Q: What does rVV10 give for Cs2Cd3Te4 in Ibam?
A: The energy of formation is -0.71 eV/atom.

Task: estimate the PBE+D3 result for TiOBr in Pmmn.
Answer: energy of formation -2.13 eV/atom

Task: estimate the RPBE result for B20 CoSi in P213.
Answer: net moment 0.00 μB/atom

Task: estimate the GGA-PBE result for hexagonal ReB2 in P63/mmc.
Answer: volume 9.2 Å³/atom
In experiments on ReB2 (P63/mmc), the volume is 9.08 Å³/atom (diffraction).

Task: estimate the r2SCAN+D4 result for CsDyZnTe$_3$ in #63.
Answer: lattice constant a 4.391 Å, lattice constant b 16.925 Å and lattice constant c 11.641 Å
In the lab, it shows a = 4.384, b = 16.709, c = 11.619 Å (153 K, diffraction, on the paper's own axes).

Q: What does LAK give for CaTi2O4-type MgCr$_2$O$_4$?
A: The lattice constant a is 2.856 Å, the lattice constant b is 9.597 Å and the lattice constant c is 9.758 Å.
In experiments on it, a = 2.851, b = 9.489, c = 9.679 Å (powder, X-ray diffraction, on the paper's own axes).

Task: estimate the SCAN result for phenacite-type Zn$_2$GeO$_4$.
Answer: energy of formation -1.72 eV/atom

Q: What does GGA-PBE give for TlInP$_2$Se$_6$ in #2 (remark: it relaxed far from the starting structure)?
A: The theoretical least direct gap is 1.60 eV.

Q: What does r2SCAN+rVV10, Reuss's bound at 300 K give for rock-salt EuTe?
A: The bulk modulus is 36 GPa.
As measured, it has a bulk modulus of 40 GPa (high-pressure compression).

Task: estimate the HLE17 result for RbCuZrS3 in Cmcm (on the r2SCAN structure).
Answer: theoretical band gap 0.95 eV
Experiment gives it a band gap of 1.44 eV (diffuse reflectance).

Q: What does vdW-DF2 give for tetragonal LiLuF$_4$?
A: The lattice constant a is 5.212 Å and the lattice constant c is 10.798 Å.
When it is measured, a = 5.132, c = 10.59 Å (scheelite type).

Q: What does rVV10 give for Ni$_3$Sn$_4$ in #12?
A: The isotropic shear modulus is 43.6 GPa, the isotropic Young's modulus is 113 GPa, the isotropic Poisson's ratio is 0.297, the elastic constant C11 is 162 GPa, the elastic constant C12 is 61.3 GPa and the elastic constant C13 is 57.0 GPa.
As measured, Ni3Sn4 (C2/m) has a shear modulus of 50 GPa (293 K, from Young's modulus and Poisson's ratio measured in compression), a Young's modulus of 133.3 GPa (293 K, static compression test) and a Poisson's ratio of 0.33 (298 K).

Q: What does HSE give for Yb$_2$Ni$_{12}$P$_7$ in #174?
A: The energy of formation is -0.72 eV/atom.

Q: What does HSE give for half-Heusler ZrCoSb in #216?
A: The theoretical least direct gap is 2.54 eV.

Q: What does DFT-LDA give for marcasite FeTe$_2$ in #58?
A: The lattice constant a is 5.135 Å, the lattice constant b is 6.114 Å and the lattice constant c is 3.804 Å.
Measurements on FeTe2 (Pnnm) find a = 5.26 Å (ε, oP6, on the paper's own axes).

Q: What does r2SCAN+rVV10 give for B2 YIr?
A: The spin moment of Ir is 0.21 μB.

Task: estimate the SCAN result for beta′-MgAg.
Answer: bulk modulus 76 GPa
In experiments on it, the bulk modulus is 68.6 GPa (beta', single crystal, 77 K, from single-crystal elastic constants).

Task: estimate the GGA-PBEsol result for monazite SmPO$_4$.
Answer: lattice constant a 6.321 Å, lattice constant b 6.881 Å, lattice constant c 8.013 Å and cell angle β 125.93 degrees
When it is measured, b = 6.888 Å (diffraction, on the paper's own axes).

Q: What does HSE06+D3 give for CdCl2-type NiI$_2$?
A: The static permittivity is 7.3.
Experiment gives NiI2 (R-3m) a static permittivity of 8 (in the basal plane, infrared reflectivity).

Q: What does CAM-B3LYP give for rutile MgF$_2$ in #136 (with r2SCAN cell and atomic positions)?
A: The theoretical band gap is 12.76 eV.
When it is measured, the band gap is 12.0 eV.

Task: estimate the HSEsol result for Be in P63/mmc.
Answer: isotropic shear modulus 170 GPa, isotropic Young's modulus 352 GPa, isotropic Poisson's ratio 0.0347, elastic constant C11 326 GPa, elastic constant C12 25.8 GPa and elastic constant C13 6.9 GPa
Experiment gives it a shear modulus of 147 GPa, a Young's modulus of 303 GPa (298 K), a Poisson's ratio of 0.05 (293 K), a C11 of 292.3 GPa (hcp, single crystal), a C12 of 26.7 GPa (single crystal, 298 K, adiabatic) and a C13 of 14 GPa (hcp, single crystal, 298 K).

Task: estimate the QSGW result for wurtzite CdS in #186 (structure relaxed with r2SCAN+rVV10).
Answer: theoretical band gap 3.07 eV
When it is measured, the band gap is 2.45 eV (wurtzite, direct).

Q: What does r²SCAN give for gamma'-Bi$_2$MoO$_6$?
A: The electronic permittivity is 5.08.

Task: estimate the RPBE result for Ni$_2$SiO$_4$ in #227.
Answer: spin moment of Ni 1.58 μB
Measurements on Ni2SiO4 (Pnma) find an ordered moment of 2.08 μB (for Ni, 2 K, neutron powder diffraction).